With GGA-PBEsol, we obtain for rhombohedral MgCd₃S₂Te₂ (No. 160) (remark: without LO-TO splitting) a top zone-centre optical mode of 358 1/cm. Calculations on Sr3PbSe4 (P4/mmm) (+0.5% biaxial strain in the (001) plane) with TASK yield a calculated minimum direct band gap of 2.303 eV. Calculations on zinc-blende InP (+1.2% shear strain between [110] and [001]) with rMS-RPBEl yield an energy difference ΔE with respect to the unstrained lattice of 0.523 meV/atom and a shear stress of 0.531 GPa. With GGA-PBEsol, we obtain for Al2AsSb (P-4m2) an effective mass of electrons of 0.13 m₀. Calculations on monoclinic In₂Cu₂S₃Te (No. 5) with r2SCAN meta-GGA yield a calculated minimum direct band gap of 0.338 eV. With r2SCAN meta-GGA, we obtain for BiSbO3 (Pna21) (+3% uniaxial strain along [100], other dimensions held) an energy difference ΔE with respect to the unstrained lattice of 4.060 meV/atom and an applied uniaxial stress (σ > 0 for tension) of 2.465 GPa. Calculations on orthorhombic TeSe₃O₈ (No. 40) (-2% uniaxial strain along [010]) with HSE06+D3(BJ) (remark: without LO-TO splitting) yield a top zone-centre optical mode of 940 1/cm. Experiment gives ZnSiO3 (C2/c) a volume of 11.05 Å³/atom (diffraction). With MACE-MPA-0 (machine-learned potential), we obtain for ZnSiO3 (R-3c) a volume per atom of 11.2 Å3/atom. Calculations on delta′-Ti₂N (No. 141) (-1% biaxial strain in the (001) plane) with AM05 yield a calculated band gap of 0.00 eV. With HSE06 hybrid DFT, we obtain for orthorhombic Zn₂BaSiGe (No. 44) a calculated band gap of 0.00 eV. Calculations on Ti6Hf2NbIn3 (Cmmm) with MACE-MPA-0 (machine-learned potential) yield a volume per atom of 19.3 Å3/atom. Calculations on trigonal SnGeHfO₆ (No. 149) with revPBE0 yield a volume per atom of 11.2 Å3/atom. With HSE06 hybrid DFT, we obtain for BaIrTe (P-6m2) (remark: doubtful: it includes the strain energy of another functional's geometry) a formation energy from the elements of -0.79 eV atom⁻¹. With GGA-PBEsol, we obtain for orthorhombic Sn₈PtCu (No. 21) a formation energy from the elements of -0.18 eV atom⁻¹. With r2SCAN meta-GGA, we obtain for trigonal BiCaKI₆ (No. 149) (+1.6% biaxial strain in the (0001) plane, other dimensions held) an average nearest-neighbor distance of 3.172 angstrom, a shortest center-to-vertex distance in the Bi coordination polyhedron of 3.112 angstrom and a largest Bi–ligand distance in the first coordination shell of 3.112 angstrom. Calculations on orthorhombic Tl₂BaS₂Se₂ (No. 66) with GGA-PBEsol yield an isotropic aggregate VS of 1.546 km s⁻¹ and a Debye temperature derived from elastic moduli of 165.7 K.